Within LDA, rock-salt RbCl [Fm-3m] (+3% biaxial strain in the (001) plane) is found to have a calculated minimum direct band gap of 4.384 eV. Measurements on unstrained RbCl (NaCl structure, Fm-3m) find a band gap of 8.5 eV.

GeC₅Si₂ [Cm] (uniaxial strain ε = -2% along [100]) was studied in r2SCAN, where its E_strain equals 7.468 meV/atom and its longitudinal stress in uniaxial tension (+) or compression (−) equals -12.65 GPa.

NiAl₃ [R3̄m] (under biaxial strain of -1.5% in the (0001) plane) was studied in PBEsol, where its atomic volume equals 13.9 Å³ per atom.

Within PBE, wurtzite SiC is found to have a total-energy difference E − E_R3m of 3.29 meV/atom.

ordered Ge₀.₂₅Si₀.₇₅O₂ [P3] (under biaxial strain of +1.2% in the (0001) plane) was studied in AM05, where its E_strain equals 1.055 meV/atom and its mean in-plane stress (negative in compression) equals 0.895 GPa.

Within PBEsol, B2 CoFe [Pm-3m] (remark: doubtful) is found to have an average Fermi velocity of 3.600 10⁵ m/s.

zinc-blende ZnSe (under biaxial strain of -2% in the (001) plane) was studied in PBEsol, where its calculated density equals 5.441 g/cm3, its mean distance to the closest neighbouring atom equals 2.429 Å, its min. Zn–1NN distance equals 2.429 Å, its d_max from Zn to its first coordination shell equals 2.429 Å and its perpendicular strain ε⊥ along the (001) normal equals 2.382 %. As measured, unstrained ZnSe (zincblende, F-43m) has a density of 5.27 g/cm³.

Within PBEsol, Al3P2As [P3m1] is found to have a calculated density of 2.840 g/cm3, a mean distance to the closest neighbouring atom of 2.382 Å, an a-axis length of 3.915 Å, a cell length c of 9.592 Å and an average distance from the Al site to its 4 nearest neighbors of 2.398 Å.

MnFe [P4/nmm] was studied in PBEsol, where its atomic volume equals 10.8 Å³ per atom.

MnIrGa₂ [P4/mmm] (uniaxial strain ε = +1% along [100]) was studied in PET-OMat-S (machine-learned potential), where its atomic volume equals 14.1 Å³ per atom.

Ru₂FePb [Fm3̄m] was studied in AM05, where its atomic volume equals 15.0 Å³ per atom.

Within MS2, a sheet of Mo2S3Se (-2.4% biaxial strain in its plane) (remark: doubtful) is found to have a VBM depth below vacuum of 6.06 eV.

Within r2SCAN, BaMnS₃ [P6₃/mmc] is found to have a max. atomic spin moment ms of 3.091 μ_B.

Within LDA, InGaAl₂N₄ [I4̄] (uniaxial strain ε = +1.2% along [100]) is found to have a calculated minimum direct band gap of 2.217 eV.

FeCoNi₂ [Pmm2] (uniaxial strain ε = +0.5% along [001]) was studied in PBE, where its d_max from Ni to its first coordination shell equals 2.605 Å and its mean transverse normal strain equals -0.147 %.

Within PBEsol, Fe₃CoPd₄Ni₄ [Pmm2] (under biaxial strain of +0.8% in the (001) plane) is found to have an a-axis length of 3.652 Å, a cell length b of 3.661 Å, a cell length c of 11.00 Å, a calculated density of 10.02 g/cm3, a mean distance to the closest neighbouring atom of 2.553 Å and a min. Co–1NN distance of 2.546 Å.

Within PBE+D3, rutile MgF₂ (uniaxial strain ε = -4.5% along [100]) is found to have an atomic volume of 11.0 Å³ per atom. In the lab, unstrained MgF2 (P42/mnm) shows a volume of 10.87 Å³/atom (diffraction).

Within LAK, rock-salt SnTe [Fm3̄m] is found to have an atomic volume of 35.0 Å³ per atom. Experiment gives it a volume of 31.45 Å³/atom (diffraction).

Within rSCAN, Cd3SeTe2 [P3m1] is found to have an atomic volume of 32.9 Å³ per atom.

ScNbSn₄ [F222] (under biaxial strain of +3% in the (010) plane) was studied in PET-OMat-S (machine-learned potential), where its atomic volume equals 23.4 Å³ per atom.

Within optB88-vdW, HfMo₂VO₈ [P4̄m2] (remark: doubtful: it includes the strain energy of another functional's geometry) is found to have a ΔHf of -2.73 eV/atom.

Within LDA (VWN), WSSe [P6̄m2] is found to have a calculated E_gap of 0.81 eV. In experiments on WSSe (P3m1), the optical gap is 1.84 eV (film, 1 layer, photoluminescence band centre).

Hf₂Mn₃Ni [P6₃/mmc] was studied in PBE, where its ΔHf equals -0.30 eV/atom.

Within PBEsol, NaCdBO₃ [C2/c] (lattice parameters set to NaMgBO₃ values) is found to have a calculated minimum direct band gap of 2.956 eV.